DFT results

Cd2MgSeTe2 (P3m1, No. 156), +1% biaxial strain in the (0001) plane by GGA-PBE -> average volume per atom 34 Å^3/atom
NbO6Rb2Ta (Pm, No. 6) by MACE-MPA-0+D3(BJ) (machine-learned potential) -> average volume per atom 14 Å^3/atom
MgO6Ta2 (P42/mnm, No. 136), at 8 GPa by SevenNet-0 (machine-learned potential) -> average volume per atom 11 Å^3/atom [measured: MgO6Ta2 (P42/mnm) at ambient pressure: volume = 11.38 Å³/atom (diffraction)]
O9Pb3SnTi2 (Pmm2, No. 25), +3.6% biaxial strain in the (010) plane by PET-OMat-S (machine-learned potential) -> average volume per atom 15 Å^3/atom
sphalerite (SZn), -1.6% uniaxial strain along [001] by PET-OMAD-S (machine-learned potential) -> average volume per atom 19 Å^3/atom [measured: unstrained SZn (F-43m): volume = 19.09 Å³/atom (diffraction)]
NaTl-type GaLi by PET-OMAD-S (machine-learned potential) -> average volume per atom 15 Å^3/atom [measured: volume = 14.67 Å³/atom (diffraction)]
Cr2GeSe6Si (R3, No. 146) by r2SCAN+rVV10 -> average volume per atom 22 Å^3/atom
MoReTe8W2 (Pm, No. 6) by PBE+D3(BJ) -> average volume per atom 25 Å^3/atom
rock-salt CNb by r²SCAN -> average volume per atom 11 Å^3/atom [measured: volume = 11.16 Å³/atom (diffraction)]
AlAsBiGa (R3m, No. 160), +0.5% biaxial strain in the (11-20) plane by DFT-LDA -> average volume per atom 27 Å^3/atom
CdTe2Zn (P-4m2, No. 115), +1.2% biaxial strain in the (001) plane by PBEsol+D3(BJ)+U -> average volume per atom 30 Å^3/atom
Al2InN4Y (Pmm2, No. 25) by GGA-PBE -> average volume per atom 11 Å^3/atom
cubic perovskite CsF3Hg, +1% biaxial strain in the (001) plane by PET-MAD-S 1.6 (machine-learned potential) -> average volume per atom 20 Å^3/atom [measured: unstrained CsF3Hg (Pm-3m): volume = 19.09 Å³/atom (diffraction)]
cubic perovskite CaO3Sn (Pm-3m, No. 221), at 10 GPa by rigid-ion Morse (force field) -> average volume per atom 12 Å^3/atom [measured: CaO3Sn (Pm-3m) at ambient pressure: volume = 10.97 Å³/atom (diffraction)]
O3-type CrNaS2 by GGA-PBEsol -> average volume per atom 17 Å^3/atom [measured: volume = 17.67 Å³/atom (4 K, diffraction)]
Cd2SSe (P4/mmm) by GGA-PBEsol -> average volume per atom 21 Å^3/atom
Pb3PtSe2Te2 (Pm, No. 6) by GGA-PBEsol -> average volume per atom 29 Å^3/atom
MoPbS2Se2 (Cm, No. 8) by rev-vdW-DF2 -> average volume per atom 23 Å^3/atom
Al2N5Sc3 (R-3m, No. 166), +0.8% biaxial strain in the (0001) plane by PET-OMat-S+D3(BJ) (machine-learned potential) -> average volume per atom 10 Å^3/atom
AlGa3O6 (Cm, No. 8), at 2.5 GPa by PET-OMAD-S+D3(BJ) (machine-learned potential) -> average volume per atom 10 Å^3/atom
BiPd (Pm-3m) by GGA-PBE -> average volume per atom 22 Å^3/atom [measured: BiPd (P63/mmc): volume = 22.04 Å³/atom (diffraction)]
CsCl-type MgRh (Pm-3m, No. 221) by GGA-PBEsol -> average volume per atom 15 Å^3/atom [measured: volume = 14.88 Å³/atom (diffraction)]
NbO4Ti (Cmmm, No. 65), +3% biaxial strain in the (001) plane by SevenNet-0 (machine-learned potential) -> average volume per atom 12 Å^3/atom
SnSi3C4 (P3m1), +2.25% biaxial strain in the (0001) plane by DFT-LDA -> average volume per atom 12 Å^3/atom
CMn2Na2S (P4mm, No. 99) by DFT-LDA -> average volume per atom 17 Å^3/atom
Cs4MgAs2Cl12 (R-3m), +0.5% biaxial strain in the (10-10) plane by GGA-PBEsol -> average volume per atom 29 Å^3/atom
Ga4InSb5 (I-4m2, No. 119) by LAK -> average volume per atom 32 Å^3/atom
GeSi2 (I-4m2, No. 119), +0.5% biaxial strain in the (001) plane by GFN1-xTB (tight binding) -> average volume per atom 23 Å^3/atom
rhombohedral AlBiO3 (R3c, No. 161) by GGA-PBEsol -> average volume per atom 11 Å^3/atom
1T-MoTe2 by DFT-LDA -> average volume per atom 25 Å^3/atom [measured: MoTe2 (P63/mmc): volume = 24.96 Å³/atom (diffraction)]
GaN2Y (R-3m, No. 166) by revPBE -> average volume per atom 13 Å^3/atom
AsGa3Sb2 (I-4m2, No. 119), -3% biaxial strain in the (001) plane by PET-OMat-S+D3(BJ) (machine-learned potential) -> average volume per atom 26 Å^3/atom